Simulation summary

When wurtzite AlP (P63mc) is calculated with r2SCAN meta-GGA, the average volume per atom is 20.5 A^3/atom.

In experiments on LaC2 (I4/mmm), the volume is 16.95 Å³/atom (diffraction). We ran DFT (PBEsol) on CaC2-type LaC2 and found that its average volume per atom is 16.5 A^3/atom.

We ran AM05 on cubic Zr-Ga-Al compound ZrGa2Al (Fm-3m, No. 225) and found that its average volume per atom is 17.5 A^3/atom.

In experiments on CaTe (Fm-3m), the volume is 31.93 Å³/atom (diffraction). We ran DFT-LDA on B1 CaTe and found that its average volume per atom is 30.0 A^3/atom.

When tetragonal potassium platinum bromide (K2PtBr4) (P4/mmm, No. 123) (+2% isotropic strain within the (001) plane) is calculated with DFT (PBEsol), the average volume per atom is 34.1 A^3/atom.

As measured, InN (P63mc) at ambient pressure has a volume of 15.39 Å³/atom (diffraction). When indium nitride (InN) (pressurized to 4.5 GPa) is calculated with DFT (PBE), the average volume per atom is 15.9 A^3/atom.

When trigonal potassium palladium carbide (K2PdC2) (P-3m1, No. 164) is calculated with DFT-LDA, the average volume per atom is 21.9 A^3/atom.

We ran RPBE on TiNi2Pt (Fm-3m) and found that its average volume per atom is 13.5 A^3/atom.

We ran CHGNet 0.3.0 (machine-learned potential) on MgZnO2 (P-6m2) (-3% biaxial strain in the (0001) plane) and found that its average volume per atom is 11.3 A^3/atom.

Measurements on La (P63/mmc) find a volume of 37.42 Å³/atom (diffraction). We ran PET-OMAD-S (machine-learned potential) on dhcp La (P63/mmc, No. 194) (remark: doubtful: it relaxed to a cell whose proportions differ from the given one's by over 8%) and found that its average volume per atom is 33.8 A^3/atom.

Experiment gives SrGaSiH (P3m1) a volume of 19.00 Å³/atom (diffraction). When trigonal SrGaSiH (P3m1, No. 156) is calculated with PBE+D3(BJ), the average volume per atom is 18.4 A^3/atom.

When tetragonal ordered Mg0.75Zn0.25O (P4/mmm, No. 123) (-2.4% isotropic strain within the (001) plane) is calculated with r2SCAN meta-GGA, the average volume per atom is 9.1 A^3/atom.

When D022 TiAl3 (I4/mmm, No. 139) (+1.5% isotropic strain within the (001) plane) is calculated with DFT (PBEsol), the average volume per atom is 15.9 A^3/atom.

Experiment gives CaZn2As2 (P-3m1) at ambient pressure a volume of 21.03 Å³/atom (diffraction). When CaZn2As2 (P-3m1) (at 4 GPa) is calculated with PET-OMAD-S+D3(BJ) (machine-learned potential), the average volume per atom is 18.4 A^3/atom.

When tetragonal ordered Ga0.5Al0.5P (P-4m2, No. 115) is calculated with DFT (PBE), the average volume per atom is 21.1 A^3/atom.

When tetragonal ruthenium aluminum silicide (Ru2AlSi) (P4/mmm, No. 123) is calculated with DFT (PBEsol), the average volume per atom is 12.6 A^3/atom.

As measured, unstrained Mg2SiO4 (Fd-3m) has a volume of 9.36 Å³/atom (diffraction). We ran PET-OMAD-S (machine-learned potential) on cubic Mg2SiO4 (Fd-3m, No. 227) (uniaxially strained by +1.6% along [001]) and found that its average volume per atom is 9.5 A^3/atom.

When double perovskite Cs2AgAsBr6 is calculated with DFT-LDA, the average volume per atom is 30.1 A^3/atom.

We ran DFT-LDA on CuAu-I-type GaSb0.5As0.5 and found that its average volume per atom is 25.0 A^3/atom.

When NbRuRhAl (P4mm) is calculated with DFT (PBEsol), the average volume per atom is 14.3 A^3/atom.

We ran DFT (PBEsol) on orthorhombic ordered Sn0.25Si0.75 (Fmm2, No. 42) (+1% isotropic strain within the (001) plane) and found that its average volume per atom is 24.8 A^3/atom.

When trigonal Al2BAs3 (P3m1, No. 156) is calculated with DFT (PBEsol), the average volume per atom is 19.8 A^3/atom.

Measurements on MgB2 (P6/mmm) at ambient pressure find a volume of 9.68 Å³/atom (diffraction). We ran DFT-LDA on AlB2-type MgB2 (pressurized to 20 GPa) and found that its average volume per atom is 8.3 A^3/atom.

Experiment gives unstrained Si (Fd-3m) a volume of 20.02 Å³/atom (300 K, diffraction). We ran modified Tersoff (force field) on 2H-Si (-3% isotropic strain within the (10-10) plane) and found that its average volume per atom is 19.2 A^3/atom.

When tetragonal Pb2MgSe2Te (I4/mmm, No. 139) is calculated with r2SCAN meta-GGA, the average volume per atom is 28.4 A^3/atom.

When ZrB2 (P6/mmm) at ambient pressure is measured, the volume is 10.18 Å³/atom (diffraction). We ran DFT (PBEsol) on AlB2-type ZrB2 (P6/mmm, No. 191) (pressurized to 2.5 GPa) and found that its average volume per atom is 10.0 A^3/atom.

In the lab, ReO3 (Pm-3m) shows a volume of 13.02 Å³/atom (diffraction). We ran MACE-MPA-0 (machine-learned potential) on cubic ReO3 and found that its average volume per atom is 13.6 A^3/atom.

When KO3Cl (P21/m) is measured, the volume is 17.05 Å³/atom (diffraction). We ran DFT (PBEsol) on KO3Cl phase II (R3m, No. 160) and found that its average volume per atom is 16.2 A^3/atom.

We ran PBE+SOC on cubic Ta-W-Cu compound TaW2Cu (F-43m, No. 216) and found that its average volume per atom is 15.7 A^3/atom.

As measured, Ag (P63/mmc) has a volume of 18.04 Å³/atom (diffraction). We ran SCC-DFTB (tight binding) on 4H hexagonal Ag (starting from the P63/mmc structure) and found that its average volume per atom is 19.3 A^3/atom.

When SnIn2 (Fm-3m) is calculated with DFT-LDA, the average volume per atom is 29.1 A^3/atom.

In the lab, In (I4/mmm) shows a volume of 26.02 Å³/atom (diffraction). When orthorhombic In (Cmce, No. 64) is calculated with DFT (PBEsol), the average volume per atom is 28.3 A^3/atom.